Simulation summary

At the PBEsol level, TiB2 [I41/amd] shows a mean atomic volume of 8.3 Å^3/atom. Measurements on TiB2 (P6/mmm) find a volume of 8.59 Å³/atom (diffraction).
According to PBEsol, monoclinic In2ZnCu2Se5 [Cm] has a mean atomic volume of 23.7 Å^3/atom.